We ran DFT-HSE06 on S-site Sb (Sb$_{\mathrm{S}}$) (site 1 of 2) in ScUS$_{3}$ (Cmcm, #63) (with 5.56% antimony) and found that its net spin magnetisation per cell is 16.49 μB and its largest local spin magnetic moment μ$_{spin}$ is 2.372 μB. We ran HSEsol on Mo$_{4}$Nb$_{5}$(1 1 0) surface (I4/mmm, #139) (20.4 Å thick film) and found that its computed energy gap is 0.00 eV. We ran DFT-PBEsol on a neutral Y vacancy in SrYPt2P2 (P-3m1) (24-atom cell, from the pure elements) and found that its energy of formation is 5.29 eV. When Mo$_{4}$Ta$_{5}$(1 1 0) surface (I4/mmm, #139) (6.8 Å thick film) is calculated with DFT-HSE06 (remark: doubtful: it includes the strain energy of another functional's geometry), the surface formation energy is 2.97 J m-2. When a neutral As-site vacancy (V$_{\mathrm{As}}$) in RuAsO$_{4}$ (I4$_{1}$md, #109) (supercell of 24 atoms) is calculated with DFT-HSE06 (remark: doubtful: the run may have ended in a false, metastable or unconverged electronic or spin state), the electronic density of states near the Fermi level (within about 0.4 eV) is 0.186 states/eV per atom. We ran optPBE-vdW on neutral Se on the Bi site (Se$_{\mathrm{Bi}}$) (site 2 of 2) in Bi$_{2}$Se$_{3}$ (bismuth(III) selenide) (P2$_{1}$/m, #11) (supercell of 40 atoms) and found that its computed widest gap in the density of states around E$_{F}$ is 0.453 eV and its computed energy gap between occupied and unoccupied states is 0.000 eV. Measurements on undoped Bi2Se3 (trigonal layered, R-3m) find a band gap of 0.2 eV (optical measurement). We ran DFT-HSE06 on a neutral K vacancy (10-fold site) in K5AuO2Te (P4/mmm) (36-atom cell, from the pure elements) (remark: doubtful: it includes the strain energy of another functional's geometry) and found that its energy of formation is 2.81 eV. We ran DFT-r2SCAN on SnBaS$_{3}$ (P4mm, #99) and found that its cell volume per atom is 27.9 Å^3/atom. When the (110) surface of RuRhPt2Al4 (P4mm) (4.3 Å film) is calculated with DFT-PBEsol, the surface formation energy is 1.88 J m-2. When MgTi (P4/nmm) is calculated with DFT (LDA), the electronic density of states near the Fermi level (within about 0.2 eV) is 0.585 states/eV per atom and the average band velocity magnitude at E$_{F}$ is 3.053 10⁵ m/s. When P-site Si (Si$_{\mathrm{P}}$) in dittmarite-type KH$_{2}$CoPO$_{5}$ (1 of 4 replaced) is calculated with DFT-PBEsol (remark: doubtful), the computed widest gap in the density of states around E$_{F}$ is 0.847 eV. When neutral O at an interstitial site (O$_{\mathrm{i}}$) in TiHfGe (P4/nmm, #129) (24-atom cell, chemical potentials of the pure elements) is calculated with DFT-r2SCAN, the energy of formation is -4.59 eV. We ran SCAN on RhCs$_{4}$O$_{4}$ (C2/m, #12) and found that its optical absorption threshold at 10 per micron is 1.991 eV, its R(589 nm) is 22.71 %, its optical constant n at 589 nm is 2.621, its k at 589 nm is 0.674, its optical constant n at 193 nm is 1.895 and its k at 193 nm is 0.772. We ran DFT-PBEsol on AuSrP(11-20) surface (P-6m2, #187) (8.5 Å thick film) and found that its electron affinity χ is 3.29 eV. When enargite Cu$_{3}$AsS$_{4}$ is calculated with DFT-PBEsol, the electronic density of states near the Fermi level (within about 0.4 eV) is 0.211 states/eV per atom. When NiPuC$_{2}$ (Amm2, #38) is calculated with DFT-r2SCAN, the electronic density of states near the Fermi level (within about 0.2 eV) is 0.728 states/eV per atom, the average band velocity magnitude at E$_{F}$ is 1.642 10⁵ m/s, the spin polarization near E$_{F}$ is 60.41 % and the largest local spin magnetic moment μ$_{spin}$ is 4.681 μB.